First-principles data

Sn2 Y1 Zn1 (space group P4/nmm), V<sub>Sn</sub><sup>0</sup>, 2c position, (x, y, z) = (0.25, 0.25, 0.82), tin-rich environment by r2SCAN meta-GGA → defect formation energy (no ionic relaxation) 1.67 eV
silver thiophosphate (space group Pmn2<sub>1</sub>), N<sub>S</sub>, Wyckoff site 2a, (x, y, z) = (0, 0.08, 0.6), atomic chemical potentials minimizing the defect formation energy by r²SCAN with HSE06 band edges → midgap formation energy 1.88 eV
Cd1 Ge1 O5 Pt1 (space group C2/c), F<sub>O</sub>, reduced coordinates (0, 0.09, 0.25), position 4e by r²SCAN with HSE06 band edges → number of unpaired electrons in the +1 charge state 0.00, number of unpaired electrons in the 0 charge state 1, number of unpaired electrons in the -1 charge state 0.00
Cr2 Hf1 (110) surface (space group Fd-3m), top layer HfCr, then Cr by r2SCAN meta-GGA → work function 4.0 eV
Al2 Ba2 Ca1 P4 (space group C2/m), Si<sub>Al</sub>, at the chemical potential limit most favorable to the defect by r²SCAN+rVV10 with HSE06 band edges → midgap formation energy 0.54 eV
RhTe6I3 (space group R-3c), F on I's site, in equilibrium with the phases into which the crystal would decompose by r²SCAN+rVV10 with HSE06 band edges → midgap formation energy 0.64 eV
Ca1 Ni5 Si2 (011) surface (space group Immm), top layer half a layer of Ca, then Ni by r2SCAN meta-GGA → mean in-plane tensile surface stress 1.5 N/m
yttrium(III) telluride (space group R-3m), Zr<sub>Y</sub>, at the chemical potential limit most favorable to the defect by r²SCAN+rVV10 with HSE06 band edges (remark: further charges may be stable) → E<sub>f</sub>(q = +1, E<sub>F</sub> = E<sub>VBM</sub>) -0.23 eV, E<sub>f</sub>(q = 0, E<sub>F</sub> = E<sub>VBM</sub>) 0.96 eV, E<sub>f</sub>(q = -1, E<sub>F</sub> = E<sub>VBM</sub>) 2.59 eV
orthorhombic CsPbBr3 (space group Pnma), (100) surface, ending in Br over Cs, from the bulk band edges by HSE06 hybrid DFT → VBM depth below vacuum 6.7 eV; vs experimental value: CsPbBr3 (orthorhombic perovskite, Pnma): ionisation energy = 6.53 eV (film, UPS with fitted band onset)
orthorhombic calcium titanate (001) surface, top layer 2 O, then O, from the bulk band edges by r2SCAN meta-GGA → conduction band minimum below the vacuum level 3.7 eV
Y2NiIr4Si3 (space group P-4m2), (112) surface, ending in IrSi over Y2NiIr2Si by r2SCAN meta-GGA → mean in-plane tensile surface stress 2.9 N/m
B4 Cr1 Pr1 (110) surface (space group Pbam), top layer PrB, then B by r2SCAN meta-GGA (remark: 4f moments left out) → atom-projected moment m of the Cr atoms closest to the surface 1.65 μB
IGZO (space group P2/m), F<sub>i</sub>–Si<sub>Ga</sub>, chemically ordered alloy by PBE0 (remark: Si_Ga–F_i(+2) can rearrange into a lower defect; Si_Ga–F_i can rearrange into a lower defect; the host may rearrange around Si_Ga–F_i(+2); F_i(+1) can rearrange into a lower defect; F_i can rearrange into a lower defect) → binding energy (energy cost of separating the pair) for Si<sub>Ga</sub><sup>+</sup> + F<sub>i</sub><sup>+</sup> -> (Si<sub>Ga</sub>-F<sub>i</sub>)<sup>2+</sup> -0.27 eV
Ir1 Sb2 (space group P2<sub>1</sub>/c), N<sub>Sb</sub>, reduced coordinates (0.16, 0.64, 0.32), position 4e by r²SCAN with HSE06 band edges (remark: further charges may be stable) → trap level E<sub>t</sub> − E<sub>v</sub> (2+/+) 0.15 eV, trap depth E<sub>c</sub> − E<sub>t</sub> (2+/+) 0.61 eV, trap level E<sub>t</sub> − E<sub>v</sub> (+/0) 0.21 eV, trap depth E<sub>c</sub> − E<sub>t</sub> (+/0) 0.55 eV, trap level E<sub>t</sub> − E<sub>v</sub> (0/2-) 0.65 eV, trap depth E<sub>c</sub> − E<sub>t</sub> (0/2-) 0.11 eV
HfSiO4 (space group I41/amd), interstitial F, in the growth that favours it most by r²SCAN with HSE06 band edges (remark: further charges may be stable) → E<sub>f</sub>(q = +1, E<sub>F</sub> = E<sub>VBM</sub>) 1.88 eV, E<sub>f</sub>(q = 0, E<sub>F</sub> = E<sub>VBM</sub>) 3.67 eV, E<sub>f</sub>(q = -1, E<sub>F</sub> = E<sub>VBM</sub>) 6.01 eV
Cu1 La1 Sn1 (10-10) surface (space group P6<sub>3</sub>/mmc), top layer half a layer of La, then CuSn by r2SCAN meta-GGA → surface formation energy 1.3 J m-2
CsBaB3O6 (space group P321), B vacancy, site 6g at 0.2 0.58 0.71 by HSE06 hybrid DFT → trap level E<sub>t</sub> − E<sub>v</sub> (2-/3-) 4.45 eV, trap depth E<sub>c</sub> − E<sub>t</sub> (2-/3-) 1.21 eV
spinel Y<sub>2</sub>MgS<sub>4</sub>, self-trapped electron polaron by r2SCAN meta-GGA (remark: no self-trapped carrier was found) → polaron stabilization energy 0.00 eV
P2 Rb1 S7 V1 (001) surface (space group C2), top layer half a layer of Rb, then S, from the bulk band edges by r²SCAN+rVV10 → conduction band minimum below the vacuum level 3.4 eV
zinc-blende gallium antimonide, interstitial Be (Be<sub>i</sub>) diffusion, q=+2 by RPA+ on r²SCAN's orbitals (remark: r2SCAN's barrier changed by +0.40 eV from the smaller supercell to the larger, so it may not be converged in the cell's size) → ΔE<sub>m</sub> for three-dimensional migration 0.36 eV
Au1 O3 Sb1 (space group C2/m), Cl<sub>O</sub>, 4i site at (0.45, 0, 0.68), in equilibrium with the host's decomposition products by r²SCAN with HSE06 band edges (remark: further charges may be stable; The perfect crystal gains by a distortion that a defect or a carrier set off in another calculation, so it is probably unstable at 0 K, and these numbers are for the undistorted form) → midgap formation energy 2.96 eV
Dy1 P1 S4 (213) surface (space group I4<sub>1</sub>/acd), top layer S (out of PS), then 2 S, S, 2 S, 2 Dy, P (out of PS) and P<sub>3</sub>S<sub>3</sub>, from the bulk band edges by HSE06 hybrid DFT (remark: 4f levels left out) → conduction band minimum below the vacuum level 3.9 eV
K<sub>2</sub>SnCl<sub>4</sub>·H<sub>2</sub>O (001) surface (space group Pnma), top layer 2 Cl, then 2 K, from the bulk band edges by r2SCAN meta-GGA → conduction band minimum below the vacuum level 2.0 eV
MgTi<sub>0.875</sub>Ge<sub>0.125</sub>O<sub>3</sub> (space group R-3), randomly mixed alloy by r2SCAN meta-GGA → ⟨d<sub>NN</sub>(Ti–O)⟩ 1.98 Å, ⟨d<sub>NN</sub>(Ge–O)⟩ 1.92 Å
α-NaFeO2-type SrHfN<sub>2</sub>, O<sub>N</sub> by r²SCAN with HSE06 band edges (remark: Its formation energy is below zero at every Fermi level, so either the crystal takes up this defect in bulk, or a competing phase that would limit it isn't listed) → trap level E<sub>t</sub> − E<sub>v</sub> (+/0) 1.19 eV, trap depth E<sub>c</sub> − E<sub>t</sub> (+/0) 0.00 eV
antiperovskite manganese copper nitride, Mn vacancy hopping, path: the easiest by r²SCAN on a learned potential's paths → migration energy barrier 0.97 eV
Mg3 Mo1 N3 (001) surface (space group Cmcm), top layer Mg3 Mo1 N3, then Mg3 Mo1 N3 by r2SCAN meta-GGA → displacement of surface magnesium atoms away from the middle of the slab -0.07 Å, displacement of surface molybdenum atoms away from the middle of the slab 0.02 Å
As1 Cd1 P1 Sn1 (space group I2<sub>1</sub>2<sub>1</sub>2<sub>1</sub>), V<sub>As</sub>, at the chemical potential limit most favorable to the defect by r²SCAN+rVV10 with HSE06 band edges → E<sub>f</sub>(q = 0, E<sub>F</sub> = E<sub>VBM</sub>) 1.47 eV, E<sub>f</sub>(q = -1, E<sub>F</sub> = E<sub>VBM</sub>) 1.77 eV
Ge<sub>0.938</sub>Ag<sub>0.062</sub>S (space group Pnma), randomly mixed alloy by r²SCAN+rVV10 → mixing enthalpy ΔH<sub>mix</sub> 11.0 meV atom⁻¹, interaction parameter Ω 0.376 eV per shared site, ρ 4.25 g/cm3, relative volume deviation from Vegard's law 0.0 %
gamma′-tetrairon nitride (110) surface, top layer half a layer of Fe, then Fe<sub>2</sub>N by r2SCAN meta-GGA → surface formation energy 2.1 J m-2
6H-zinc sulfide, F<sub>S</sub>, Wyckoff position 2b at (1/3, 2/3, 0.29) by r²SCAN with HSE06 band edges → trap level E<sub>t</sub> − E<sub>v</sub> (+/-) 2.53 eV, trap depth E<sub>c</sub> − E<sub>t</sub> (+/-) 0.86 eV
Hf3 S8 Zr1 (space group R-3m), F<sub>S</sub>, Wyckoff position 18h (0.17, 0.83, 0.09), at the chemical potential limit most favourable to the defect by r²SCAN+rVV10 with HSE06 band edges → E<sub>f</sub>(q = +1, E<sub>F</sub> = E<sub>VBM</sub>) -0.59 eV, E<sub>f</sub>(q = 0, E<sub>F</sub> = E<sub>VBM</sub>) 1.09 eV